formula, symmetry, theory, remark, ΔHf [eV/atom], lab value
Mg2Pd3Zn4, C2/m, HSE06, doubtful: it includes the strain energy of another functional's geometry, -0.57, -
CoRu3Ag6Cu6, Pm, PBEsol, -, 0.29, -
CaYSe2F, P4/nmm, HSE06, doubtful: it includes the strain energy of another functional's geometry, -2.66, -
Ba3FeSb2O6, P-3m1, PBEsol, not the ground state, -1.88, -
Zr5Te6, P-3m1, PET-OMat-S (machine-learned potential), -, -0.91, -
Ga2AlP2Sb, Imm2, PET-MAD-S 1.6 (machine-learned potential), -, -0.41, -
TiPt2S5Se, P3m1, LDA, doubtful: it includes the strain energy of another functional's geometry, -0.78, -
W2Nb2V3CrC6, Pm, MACE-MPA-0 (machine-learned potential), -, -0.33, -
Pt6Cu5Sb, Immm, PET-OMat-S (machine-learned potential), -, -0.20, -
Mg4Pt5Al, P4/mmm, LDA, doubtful: it includes the strain energy of another functional's geometry, -0.89, -
Nb5Se2, I4/mmm, MS-B86bl, doubtful: it includes the strain energy of another functional's geometry, -0.42, -
Ca4Au5In, P4/mmm, HSE06, doubtful: it includes the strain energy of another functional's geometry, -0.62, -
CuAgBrCl3, P1, SevenNet-0 (machine-learned potential), doubtful: it includes the strain energy of another functional's geometry, -0.45, -
Sc4ZrTi3Co8, Pm-3m, SevenNet-0 (machine-learned potential), -, -0.40, -
Zr2N2Se, P63/mmc, HSE06, -, -1.80, -
HfTiO4, I41md, SevenNet-l3i5 (machine-learned potential), -, -3.26, "HfTiO4 (orthorhombic alpha-PbO2 type, disordered, Pbcn): formation enthalpy -3.513 eV/atom (powder, 298 K, oxide-melt solution calorimetry with tabulated oxide enthalpies)"
V4MnMo3, Im-3m, r2SCAN, -, -0.09, -
Ca3IrSn3, C2/m, PET-MAD-S 1.6 (machine-learned potential), -, -0.71, -
Ti3WCo2, P4/mmm, SevenNet-0 (machine-learned potential), -, -0.38, -
Ta2C, Pnma, HSE06, -, -0.78, Ta2C (hexagonal): formation enthalpy -202.9 kJ/mol (298 K)
Hf5Bi4, I4/m, r2SCAN+D3(BJ), -, -0.23, -
Hf2GaN, P63/mmc, rev-vdW-DF2, doubtful: it includes the strain energy of another functional's geometry, -1.33, -
EuCuGa3, I4mm, PBEsol, not the ground state, -0.50, -
Mg4ScZn5, P4/mmm, HSE06, doubtful: it includes the strain energy of another functional's geometry, -0.13, -